First-principles data

In experiments on GeTe (Fm-3m), the volume is 27.27 Å³/atom (diffraction). PBE gives germanium(II) telluride (GeTe) (space group P6_3/mmc, #194) an atomic volume of 27.8 Å³ per atom.